Formula	Symmetry	Case	Method	Remark	Result	expt.
rhombohedral BaTiO3	R3m	Pt substituting for Ti, 1 in 9	hybrid DFT (HSE06)	-	calculated largest E$_g$ near the Fermi energy 3.548 eV; calculated ε(lowest unoccupied) − ε(highest occupied) 3.548 eV	undoped BaTiO3 (P4mm): band gap = 3.3 eV
δ-lithium aluminium oxide	-	neutral vacancy on the O sublattice, 40 atoms per supercell	revTPSS	-	calculated largest E$_g$ near the Fermi energy 3.849 eV; calculated ε(lowest unoccupied) − ε(highest occupied) 3.849 eV	-
ordered Cd$_{0.125}$Zn$_{0.875}$O	P3m1	neutral native O interstitial, 48 atoms per supercell	HISS	-	calculated largest E$_g$ near the Fermi energy 2.682 eV; calculated ε(lowest unoccupied) − ε(highest occupied) 2.682 eV	-
Cd$_3$AsI$_3$	Pm	-	mTASK	-	calculated largest E$_g$ near the Fermi energy 2.345 eV; calculated ε(lowest unoccupied) − ε(highest occupied) 2.345 eV	-
ZrS$_2$ (zirconium disulphide)	C2/m	substitutional Se on the S site (site 2 of 3), 16.7% Se doping	hybrid DFT (HSE06)	-	calculated largest E$_g$ near the Fermi energy 1.591 eV; calculated ε(lowest unoccupied) − ε(highest occupied) 1.591 eV	undoped ZrS2 (1T octahedral layered, P-3m1): band gap = 1.68 eV
AgCd2GaS4	Pmn21	Ti substituting for Ga, 1 in 4	hybrid DFT (HSE06)	-	calculated largest E$_g$ near the Fermi energy 1.530 eV; calculated ε(lowest unoccupied) − ε(highest occupied) 1.530 eV; net μ$_{spin}$ per cell 1 μ_B; maximum local spin moment 0.833 μ_B	undoped AgCd2GaS4 (Pmn21): band gap = 2.28 eV (single crystal, 297 K, optical absorption edge)
α-silver aluminium oxide	-	substitutional Y on the Ag site, 14.3% Y doping	DFT (r2SCAN)	-	calculated largest E$_g$ near the Fermi energy 1.668 eV; calculated ε(lowest unoccupied) − ε(highest occupied) 0.000 eV	undoped AgAlO2 (3-layer polytype, R-3m): band gap = 3.2 eV (powder, diffuse reflectance)
ordered Ga$_{0.625}$Al$_{0.375}$P$_{0.375}$As$_{0.625}$	P3m1	substitutional Si on the Ga site (site 1 of 5), on 1 of 15 sublattice sites	hybrid DFT (HSE06)	doubtful	calculated largest E$_g$ near the Fermi energy 1.159 eV; net μ$_{spin}$ per cell 0.500 μ_B; maximum local spin moment 0.041 μ_B	-
β-Y2Si2O7	C2/m	Rh substituting for Si, 1 in 6	hybrid DFT (HSE06)	-	calculated largest E$_g$ near the Fermi energy 2.570 eV; calculated ε(lowest unoccupied) − ε(highest occupied) 2.570 eV; net μ$_{spin}$ per cell 1 μ_B; maximum local spin moment 0.515 μ_B	-
Gd2O3	Ia-3	K substituting for Gd (site 1 of 2), 1 in 16	DFT (PBEsol)	-	calculated largest E$_g$ near the Fermi energy 2.845 eV; calculated ε(lowest unoccupied) − ε(highest occupied) 0.000 eV	undoped Gd2O3 (bixbyite, Ia-3): band gap = 5.3 eV
ordered MoSe$_{0.75}$Te$_{1.25}$	Pm	neutral vacancy on the Se sublattice (site 2 of 3), 24 atoms per supercell	B3LYP	-	calculated largest E$_g$ near the Fermi energy 0.926 eV; calculated ε(lowest unoccupied) − ε(highest occupied) 0.926 eV	-
NiB4O7	Cmcm	Ge substituting for B (site 2 of 2), 6.25% Ge	DFT (r2SCAN)	-	calculated largest E$_g$ near the Fermi energy 1.979 eV; calculated ε(lowest unoccupied) − ε(highest occupied) 0.000 eV	-
Ag$_3$PS$_4$ (silver orthothiophosphate)	Pmn2$_1$	substitutional Au on the P site, on 1 of 4 sublattice sites	optB88-vdW	-	calculated largest E$_g$ near the Fermi energy 0.615 eV; calculated ε(lowest unoccupied) − ε(highest occupied) 0.000 eV	undoped Ag3PS4 (Pmn21): band gap = 2.43 eV (powder, diffuse reflectance)
GeSi4	I-4m2	-	TPSS	-	calculated largest E$_g$ near the Fermi energy 0.555 eV; calculated ε(lowest unoccupied) − ε(highest occupied) 0.555 eV	Si0.8Ge0.2 (alloy, amorphous): optical gap = 1.62 eV (film, hydrogenated (a-Si1-xGex:H), glow discharge)
ordered Hf$_{0.4}$Zr$_{0.4}$Ti$_{0.2}$Se$_2$	P3m1	-	r²SCAN+D3(BJ)-ATM	-	calculated largest E$_g$ near the Fermi energy 0.339 eV; calculated ε(lowest unoccupied) − ε(highest occupied) 0.339 eV	-
Ge$_5$Si$_7$	P$\bar{4}$m2	-	M08-HX	-	calculated largest E$_g$ near the Fermi energy 2.883 eV; calculated ε(lowest unoccupied) − ε(highest occupied) 2.883 eV	-
YInZnS3	Cmcm	neutral Y-on-Zn antisite, 36-atom cell	hybrid DFT (HSE06)	doubtful: two programs disagree under PBEsol	calculated largest E$_g$ near the Fermi energy 0.717 eV; net μ$_{spin}$ per cell 1 μ_B	-
chalcopyrite silver thioaluminate	-	-	hybrid DFT (HSE06)	-	calculated largest E$_g$ near the Fermi energy 3.160 eV; calculated ε(lowest unoccupied) − ε(highest occupied) 3.160 eV	band gap = 3.13 eV (chalcopyrite)
CdSnO3	Pnma	Bi substituting for Sn, 12.5% Bi	DFT (r2SCAN)	-	calculated largest E$_g$ near the Fermi energy 1.150 eV; calculated ε(lowest unoccupied) − ε(highest occupied) 0.000 eV	undoped CdSnO3 (Pnma): band gap = 3.0 eV (powder)
ZrI$_2$Cl	Amm2	substitutional Br on the I site (site 2 of 3), on 1 of 16 sublattice sites	DFT (LDA)	-	calculated largest E$_g$ near the Fermi energy 0.706 eV; calculated ε(lowest unoccupied) − ε(highest occupied) 0.000 eV	-
ordered Cd$_{0.375}$Hg$_{0.375}$Zn$_{0.25}$Se	Cmm2	-	r²SCAN+SOC	-	calculated largest E$_g$ near the Fermi energy 0.385 eV; calculated ε(lowest unoccupied) − ε(highest occupied) 0.385 eV	-
MnBiS$_2$Br	C2/m	-	PBE0	not the ground state	calculated largest E$_g$ near the Fermi energy 2.852 eV; calculated ε(lowest unoccupied) − ε(highest occupied) 2.852 eV; maximum local spin moment 4.549 μ_B	-
ordered CsMg$_{0.5}$Cd$_{0.5}$P	P$\bar{4}$m2	-	DFT (PBEsol)	-	calculated largest E$_g$ near the Fermi energy 0.842 eV; calculated ε(lowest unoccupied) − ε(highest occupied) 0.842 eV	-
Cd$_2$Zn$_4$S$_5$Se	Cm	-	rMS-RPBEl	-	calculated largest E$_g$ near the Fermi energy 1.028 eV; calculated ε(lowest unoccupied) − ε(highest occupied) 1.028 eV	-